Computed values

| Crystal | Symmetry | System | Theory | Remark | Result | experiment |
|---|---|---|---|---|---|---|
| Al2CaTe4 | Cccm | - | PBEsol | - | incompressibility 30 GPa | - |
| Ba3SiSeS3O | R3m | - | r2SCAN | - | maximum zone-centre phonon frequency ω_max of the modelled cell 872.4 cm⁻¹; enthalpy of mixing ΔH_mix from the R3m end members Ba3SiS4O and Ba3SiSe4O -4.918 meV atom⁻¹ | - |
| SnS2 | Fd-3m | [001]–[110] shear strain: +3.6% | r2SCAN | without LO-TO splitting | highest optical phonon frequency at Γ 326 cm⁻¹ | unstrained SnS2 (P-3m1): highest zone-centre phonon 339 cm⁻¹ (single crystal, room-temperature far-infrared reflectivity) |
| NbAuB | P-62m | on the lattice of NbNiB | HISS | - | D(E) averaged from about 0.2 eV below to about 0.2 eV above E_F 0.295 states/eV per atom | - |